Simulation summary

| Crystal | Symmetry | System | Functional | Remark | Highest optical phonon frequency at Γ [cm-1] | expt. |
|---|---|---|---|---|---|---|
| YMg$_2$ | P6/mmm | - | DFT (PBEsol) | without LO-TO splitting | 256 | - |
| Sr$_2$InVO$_6$ | P4/mmm | - | PET-OMAD-S (machine-learned potential) | without LO-TO splitting | 819 | - |
| AlW$_7$ | P2/m | - | EAM (force field) | without LO-TO splitting | 319 | - |
| cooperite (PtS) | - | +2% (001) biaxial strain | optB88-vdW | without LO-TO splitting | 456 | - |
| ordered In$_{0.875}$Al$_{0.125}$N | Pm | - | GFN1-xTB (tight binding) | without LO-TO splitting | 477 | - |
| LiMg | P-6m2 | -1.5% (10-10) biaxial strain | CHGNet 0.3.0 (machine-learned potential) | without LO-TO splitting | 295 | - |
| In2SeS | P3m1 | at 6 GPa | PBE+D3(BJ) | without LO-TO splitting | 309 | - |
| SrCd2Ag | P4/mmm | - | PET-OMat-S (machine-learned potential) | without LO-TO splitting | 136 | - |
| Fe$_2$Co$_4$InSb | R-3m | - | DFT (PBE) | without LO-TO splitting | 235 | - |
| PbFCl-type BiOBr | - | - | r2SCAN+D3(BJ) | without LO-TO splitting | 474 | - |
| In$_2$Al$_2$As$_3$Sb | R3m | - | SevenNet-0 (machine-learned potential) | without LO-TO splitting | 300 | - |
| ordered AlP$_{0.5}$Sb$_{0.5}$ | R3m | +1% (0001) biaxial strain | revTPSS | without LO-TO splitting | 410 | - |
| zinc blende ZnS | F-43m | - | SevenNet-l3i5 (machine-learned potential) | without LO-TO splitting | 249 | highest zone-centre phonon 277 cm⁻¹ (Raman scattering at room temperature) |
| ZrNbN$_2$ | P-6m2 | +1.5% axial strain in the [11-20] direction | PET-OMat-S (machine-learned potential) | without LO-TO splitting | 629 | - |
| austenitic Ni$_2$MnGa | - | - | PET-OMat-S (machine-learned potential) | without LO-TO splitting | 249 | - |
| LiTaO$_3$ | R-3c | - | DFT (PBEsol) | without LO-TO splitting | 908 | - |
| ordered AlP$_{0.5}$As$_{0.5}$ | P3m1 | - | PET-OMAD-S (machine-learned potential) | without LO-TO splitting | 409 | - |
| Mn$_3$RhN | Pm-3m | under 6 GPa | DFT-LDA | without LO-TO splitting | 645 | - |
| EuGaAl$_3$ | I-4m2 | - | SevenNet-l3i5 (machine-learned potential) | without LO-TO splitting | 352 | - |
| GeCO4 | P2 | - | DFT (PBEsol) | without LO-TO splitting | 1161 | - |
| ordered Hg$_{0.5}$Zn$_{0.5}$Se | P3m1 | -2% axial strain in the [0001] direction | SevenNet-l3i5 (machine-learned potential) | without LO-TO splitting | 194 | - |
| ordered Ge$_{0.75}$Si$_{0.25}$ | C2/m | - | r2SCAN meta-GGA | without LO-TO splitting | 458 | - |
| WSSe | - | sheet, +1.6% biaxial strain in its plane | DFT (PBE) | without LO-TO splitting | 401 | - |
| ordered Mg$_{0.5}$Zn$_{0.5}$O | R3m | - | PET-OMAD-S (machine-learned potential) | without LO-TO splitting | 535 | - |
| AlSn | P-6m2 | -4.5% uniaxial strain along [0001] | DFT-LDA | without LO-TO splitting | 244 | - |
| Zn2Hg2S2TeSe | Pm | - | Stillinger-Weber (force field) | without LO-TO splitting | 404 | - |
| gamma-CuTi-type ZrAg | - | -1% (100) biaxial strain | EAM (force field) | without LO-TO splitting | 192 | - |
| Pb3CdSeTe3 | Amm2 | - | GFN1-xTB (tight binding) | without LO-TO splitting | 163 | - |
| L12 VRh$_3$ | - | - | DFT (PBEsol) | without LO-TO splitting | 234 | - |
| CoPdMn | P-3m1 | - | MACE-MPA-0 (machine-learned potential) | not the ground state; without LO-TO splitting | 204 | - |
| Ba$_2$SnO$_4$ | Pnma | - | rigid-ion Morse (force field) | without LO-TO splitting | 775 | - |
| hexagonal Na$_3$P | - | - | DFT (PBEsol) | without LO-TO splitting | 234 | - |